Simulation summary

| formula | symmetry | system | experiment | method | remark | result |
|---|---|---|---|---|---|---|
| ilmenite-type NiTiO₃ | - | (0001) surface plane, slab thickness = 9.0 Å | - | DFT (PBE) | not the ground state | net magnetization 0.40 μ_B/atom |
| rhombohedral ordered NaCl₀.₈Br₀.₂ | No. 166 | - | - | PET-OMat-S (machine-learned potential) | - | V/N 24.0 Å³/atom |
| Y4Al2SnPbSi4 | P-1 | - | - | PW91 | - | DOS near EF (about ±0.4 eV) 0.414 states/eV per atom |
| hexagonal Na₆HgSb | No. 187 | neutral point defect Sb(Na) (site 2 of 2), 24-atom cell, μi = μi(pure element) | - | MACE-MPA-0 (machine-learned potential) | - | defect formation enthalpy ΔHf -0.96 eV |
| Na3As-type Na₃Sb | - | (0001) surface plane, slab thickness = 19.1 Å | Na3Sb (hexagonal, P63/mmc): electron affinity 2.5 eV (n-type photocathode) | DFT (PBE) | - | electron affinity χ 2.35 eV |
| orthorhombic Mg₂BiSb₃O₁₂ | No. 35 | - | - | r2SCAN+D3(BJ) | - | formation energy -1.86 eV per atom |
| L10 NiFe | No. 123 | point defect Cu(Ni), Cu doping level: 25% | - | DFT (PBE) | - | DOS near EF (about ±0.4 eV) 0.794 states/eV per atom; spin polarization near the Fermi level -45.74 %; net μ_spin per cell 12.49 μB; largest atomic spin magnetic moment 2.632 μB |
| orthorhombic ordered W₀.₅Mo₀.₅Te₂ | No. 51 | freestanding sheet, layer count 3 | - | DFT (PBEsol) | - | ionisation energy 4.77 eV |
| In3Te4 | R-3m | neutral Te interstitial, 28-atom cell, Te-rich | - | PBE+D3(BJ) | - | defect formation enthalpy ΔHf 1.75 eV |
| rhombohedral PdNiSi₄ | No. 166 | - | - | rev-vdW-DF2 | - | DOS near EF (about ±0.2 eV) 0.333 states/eV per atom |
| trigonal BaSi₂ | - | - | BaSi2 (Pnma): band gap 1.3 eV | RPBE | - | computed band gap 0.00 eV |
| InGaO3 | R-3 | (0001) surface, 18.8 Å film | bulk InGaO3 (β-Ga2O3 type, C2/m): band gap 3.3 eV (approximate) | HSE06@PBE | - | computed band gap 3.27 eV |
| orthorhombic ordered Zr₀.₂₅Ti₀.₇₅Si₂ | No. 21 | neutral point defect Si(Ti) (site 1 of 2), 24-atom simulation cell | - | DFT-LDA | - | DOS near EF (about ±0.4 eV) 0.380 states/eV per atom |
| orthorhombic BaAg₂SnS₄ | No. 23 | - | volume 24.78 Å³/atom (diffraction) | DFT (PBE) | - | V/N 26.1 Å³/atom |
| monoclinic ordered In₀.₃₇₅Ga₀.₃₇₅Al₀.₂₅P | No. 5 | - | - | GFN1-xTB (tight binding) | - | V/N 23.3 Å³/atom |
| cubic LuReNiAl | No. 216 | - | - | PBE+rVV10L | doubtful: it includes the strain energy of another functional's geometry | formation energy -0.04 eV per atom |